Q: What does MACE-MPA-0 (machine-learned potential) give for Ta2NbN3 (space group P-6)?
A: The volume is 11.4 Å³/atom.

Q: What does DFT (LDA) give for In3AsSb2 (space group P3m1, No. 156)?
A: The volume is 31.7 Å³/atom.

Q: What does PET-OMat-S (machine-learned potential) give for SnGeSiN4 (space group Pm, No. 6)?
A: The volume is 13.3 Å³/atom.

Task: estimate the MACE-MPA-0 (machine-learned potential) result for Ag2CaGeO4 (space group I-42m, No. 121) (+2.4% [100] uniaxial strain).
Answer: volume 16.2 Å³/atom

Q: What does DFT-PBEsol give for Sr2N (space group R-3m) (+1% uniaxial strain along [0001])?
A: The volume is 28.9 Å³/atom.

Task: estimate the DFT-r2SCAN result for Mg3HgZn2O6 (magnesium mercury zinc oxide) (space group P3m1, No. 156).
Answer: volume 12.6 Å³/atom

As measured, NaF (Fm-3m) has a volume of 12.49 Å³/atom (341 K, diffraction).
Task: estimate the r2SCAN+rVV10 result for B1 NaF.
Answer: volume 11.8 Å³/atom

Q: What does PET-OMAD-S+D3(BJ) (machine-learned potential) give for KBiHf2O6 (space group Pmm2) (at 7.5 GPa)?
A: The volume is 13.0 Å³/atom.

Task: estimate the DFT-PBE result for K2TaNbO6 (potassium tantalum niobium oxide) (space group P4/mmm, No. 123) (-1.2% [001] uniaxial strain).
Answer: volume 12.9 Å³/atom

Task: estimate the PBE+D3(BJ) result for Hf2SSe3 (space group P-3m1, No. 164).
Answer: volume 23.5 Å³/atom

Task: estimate the DFT-PBE result for LaSi2NbO8 (space group I-4m2, No. 119) ((001)-plane biaxial strain: +1.5%).
Answer: volume 12.4 Å³/atom

Q: What does DFT-PBEsol give for Ba2ZrSnO6 (space group P4/mmm)?
A: The volume is 14.3 Å³/atom.

Q: What does MACE-MPA-0 (machine-learned potential) give for Mg10AlAs (magnesium aluminum arsenide) (space group Amm2, No. 38) (-1.2% [010] uniaxial strain)?
A: The volume is 21.6 Å³/atom.

Q: What does revPBE+D3(BJ) give for Ga2SeS (space group P-3m1)?
A: The volume is 22.9 Å³/atom.

Task: estimate the DFT-PBE result for Ge3Si3N8 (space group R-3m, No. 166) ((0001)-plane biaxial strain: +1%).
Answer: volume 9.5 Å³/atom

Q: What does DFT-r2SCAN give for In4AsSb3 (space group P-43m, No. 215)?
A: The volume is 33.5 Å³/atom.

Experimentally, unstrained RuTi (Pm-3m) has a volume of 14.47 Å³/atom (diffraction).
Q: What does PW91 give for B2 RuTi (space group Pm-3m, No. 221) (+1.2% [110] uniaxial strain)?
A: The volume is 14.7 Å³/atom.

Task: estimate the PBEsol+D3(BJ) result for In2SbAs (space group P-4m2, No. 115) (at 4 gigapascals).
Answer: volume 28.9 Å³/atom

Task: estimate the DFT-PBEsol result for PbAg2GeS4 (space group C2/m, No. 12).
Answer: volume 19.6 Å³/atom

Q: What does revPBE give for Pt2PdRuSi4 (platinum palladium ruthenium silicide) (space group Pm, No. 6)?
A: The volume is 15.1 Å³/atom.

Task: estimate the DFT-PBEsol result for CaRu2ZrO6 (calcium ruthenium zirconium oxide) (space group R32, No. 155) (at 10 gigapascals).
Answer: volume 10.3 Å³/atom

Experimentally, ZrTiSe4 (P2/m) has a volume of 23.13 Å³/atom (diffraction).
Q: What does DFT-PBEsol give for ZrTiSe4 (zirconium titanium selenide) (space group P2/c, No. 13)?
A: The volume is 23.3 Å³/atom.

Task: estimate the DFT (LDA) result for SnHfSiO6 (space group P2) (-3% uniaxial strain along [010]).
Answer: volume 19.6 Å³/atom

Q: What does DFT-PBEsol give for La2ScAlO6 (space group I4/m) (-2% uniaxial strain along [100])?
A: The volume is 11.7 Å³/atom.

Experimentally, PbS (Fm-3m) has a volume of 26.15 Å³/atom (diffraction).
Task: estimate the PET-OMat-S (machine-learned potential) result for galena (PbS) (space group Fm-3m).
Answer: volume 27.0 Å³/atom

In the lab, La2RuNiO6 (P21/c) shows a volume of 12.28 Å³/atom (diffraction).
Q: What does MACE-MPA-0 (machine-learned potential) give for La2RuNiO6 (lanthanum ruthenium nickel oxide) (space group P4/mmm, No. 123)?
A: The volume is 12.3 Å³/atom.

Task: estimate the rev-vdW-DF2 result for WMoTe4 (tungsten molybdenum telluride) (space group P-6m2, No. 187).
Answer: volume 25.7 Å³/atom

Q: What does DFT-PBE give for intermetallic Ho3Mn4Ga4 (space group I-43m, No. 217)?
A: The volume is 19.1 Å³/atom.

When unstrained LaC2 (I4/mmm) is measured, the volume is 16.95 Å³/atom (diffraction).
Q: What does DFT-r2SCAN give for tetragonal LaC2 (-0.8% [001] uniaxial strain)?
A: The volume is 17.0 Å³/atom.

Task: estimate the DFT-PBEsol result for MgMnTe2 (magnesium manganese telluride) (space group P3m1, No. 156) (remark: not the ground state).
Answer: volume 31.8 Å³/atom

Q: What does DFT-PBEsol give for ZnGdPO (space group R-3m, No. 166)?
A: The volume is 16.4 Å³/atom.

Q: What does DFT-PBEsol give for PtPdNi2Ge4 (platinum palladium nickel germanide) (space group Pm, No. 6) (-1.5% [010] uniaxial strain)?
A: The volume is 14.6 Å³/atom.